Calculated properties

[HSE] Ac2O3 in P-3m1, at 8 GPa: mean atomic volume = 17.0 Å³ per atom [measured: Ac2O3 (P-3m1) at ambient pressure: volume = 18.16 Å³/atom (diffraction)]
[EAM (force field)] TaNi₂Cu in Pmmm, orthorhombic (remark: doubtful: it relaxed to a cell whose proportions differ from the given one's by over 8%): mean atomic volume = 12.3 Å³ per atom